Calculated properties

We ran GGA-PBEsol on Ga6P5As (space group P3m1) (remark: without LO-TO splitting) and found that its highest zone-center phonon is 382 cm⁻¹.

We ran r²SCAN on hexagonal diamond elemental silicon (space group P6_3/mmc) (-2.25% biaxial strain in (0001), no Poisson relaxation) (remark: without LO-TO splitting) and found that its highest zone-center phonon is 538 cm⁻¹. As measured, unstrained Si (4-layer polytype, P63/mmc) has a highest zone-centre phonon of 516 cm⁻¹ (powder, Raman at room temperature).

When HgZnSTe (space group R3m) (at 4 GPa) is calculated with PET-MAD-S 1.6 (machine-learned potential) (remark: without LO-TO splitting), the highest zone-center phonon is 315 cm⁻¹.

When YAl2BO6 (space group R32) is calculated with MACE-MPA-0 (machine-learned potential) (remark: without LO-TO splitting), the highest zone-center phonon is 892 cm⁻¹.

When In3Cu5O4 (space group Cm) is calculated with MACE-MPA-0 (machine-learned potential) (remark: without LO-TO splitting), the highest zone-center phonon is 626 cm⁻¹.

We ran r²SCAN+D3(BJ) on trigonal Se (space group P3221) (remark: without LO-TO splitting) and found that its highest zone-center phonon is 232 cm⁻¹. Measurements on Se (P3221) find a highest zone-centre phonon of 237 cm⁻¹ (trigonal, A1 Raman).

We ran GGA-PBEsol on NaTlCl3 (space group Fm-3m) (remark: without LO-TO splitting) and found that its highest zone-center phonon is 230 cm⁻¹.

When rock-salt lead sulphide ((001) in-plane biaxial strain of -1.5%) is calculated with GGA-PBE (remark: doubtful; without LO-TO splitting), the highest zone-center phonon is 82 cm⁻¹. In the lab, unstrained PbS (Fm-3m) shows a highest zone-centre phonon of 65 cm⁻¹ (at 300 K).

When magnesium monoxide (space group F-43m) (in the ZnO lattice) is calculated with GGA-PBEsol (remark: without LO-TO splitting), the highest zone-center phonon is 508 cm⁻¹. In experiments on unstrained MgO (rocksalt, Fm-3m), the highest zone-centre phonon is 396 cm⁻¹ (single crystal, 300 K, infrared spectroscopic ellipsometry).

We ran LDA on a sheet of PbI2 (remark: without LO-TO splitting) and found that its highest zone-center phonon is 132 cm⁻¹.

When hafnium titanate (space group Pmc2_1) ((100) in-plane biaxial strain of -1.5%) is calculated with r²SCAN (remark: without LO-TO splitting), the highest zone-center phonon is 983 cm⁻¹.

We ran GGA-PBEsol on CdO (space group Fm-3m) (+1.6% uniaxial strain along [110], other dimensions held) (remark: without LO-TO splitting) and found that its highest zone-center phonon is 251 cm⁻¹. In experiments on unstrained CdO (rocksalt, Fm-3m), the highest zone-centre phonon is 262 cm⁻¹ (infrared measurements).

When InSc3Al2N6 (space group Cm) is calculated with PET-MAD-S 1.6 (machine-learned potential) (remark: without LO-TO splitting), the highest zone-center phonon is 726 cm⁻¹.

We ran LDA on Al2PSb (space group P3m1) (remark: without LO-TO splitting) and found that its highest zone-center phonon is 417 cm⁻¹.

When Al5P3As2 (space group I-4m2) is calculated with r²SCAN (remark: without LO-TO splitting), the highest zone-center phonon is 463 cm⁻¹.

When PbRuO3S (space group Amm2) is calculated with SevenNet-l3i5 (machine-learned potential) (remark: without LO-TO splitting), the highest zone-center phonon is 433 cm⁻¹.

When half-Heusler NiMnSb (space group F-43m) is calculated with GGA-PBEsol (remark: without LO-TO splitting), the highest zone-center phonon is 243 cm⁻¹.

When K2BiNbO6 (space group Fm-3m) is calculated with GGA-PBE (remark: without LO-TO splitting), the highest zone-center phonon is 762 cm⁻¹.

We ran GGA-PBEsol on B2 WMo (ε = -4.5% along [111], all other strain components zero) (remark: without LO-TO splitting) and found that its highest zone-center phonon is 232 cm⁻¹.

When Hg5Zn3SSe7 (space group R3m) is calculated with PET-OMat-S (machine-learned potential) (remark: without LO-TO splitting), the highest zone-center phonon is 245 cm⁻¹.

We ran MACE-MPA-0 (machine-learned potential) on Zn2YNbO6 (space group Cc) (remark: without LO-TO splitting) and found that its highest zone-center phonon is 717 cm⁻¹.

We ran PET-OMat-S (machine-learned potential) on Rh2Co3Al5 (space group P-6m2) (remark: without LO-TO splitting) and found that its highest zone-center phonon is 300 cm⁻¹.

When MgZn3O4 (space group P3m1) ((11-20) in-plane biaxial strain of -1.2%) is calculated with rigid-ion Morse (force field) (remark: without LO-TO splitting), the highest zone-center phonon is 681 cm⁻¹.

We ran GGA-PBEsol on sodium bismuth disulfide (space group R-3m) (remark: without LO-TO splitting) and found that its highest zone-center phonon is 253 cm⁻¹.

When Sr2TaSnO6 (space group P4/mmm) is calculated with MACE-MPA-0 (machine-learned potential) (remark: without LO-TO splitting), the highest zone-center phonon is 580 cm⁻¹.

When In2NP (space group P3m1) is calculated with PET-OMat-S (machine-learned potential) (remark: without LO-TO splitting), the highest zone-center phonon is 458 cm⁻¹.

We ran PET-OMat-S (machine-learned potential) on Hg2STe (space group P3m1) (-1% uniaxial strain along [0001]) (remark: without LO-TO splitting) and found that its highest zone-center phonon is 223 cm⁻¹.

When aluminum trichloride (space group C2/m) is calculated with PBE+D3(BJ) (remark: without LO-TO splitting), the highest zone-center phonon is 441 cm⁻¹.

When CoAuNi2Si4 (space group Pm) is calculated with GFN1-xTB (tight binding) (remark: doubtful: it relaxed to a cell whose proportions differ from the given one's by over 8%; without LO-TO splitting), the highest zone-center phonon is 339 cm⁻¹.

When WFeCo3Cu3 (space group P-4m2) is calculated with EAM (force field) (remark: without LO-TO splitting), the highest zone-center phonon is 294 cm⁻¹.

When GaAlN2 (space group P3m1) is calculated with GGA-PBE (remark: without LO-TO splitting), the highest zone-center phonon is 752 cm⁻¹.

We ran GGA-PBE on BaNCSCl (space group P21/m) (+3% uniaxial strain along [010]) (remark: without LO-TO splitting) and found that its highest zone-center phonon is 2077 cm⁻¹.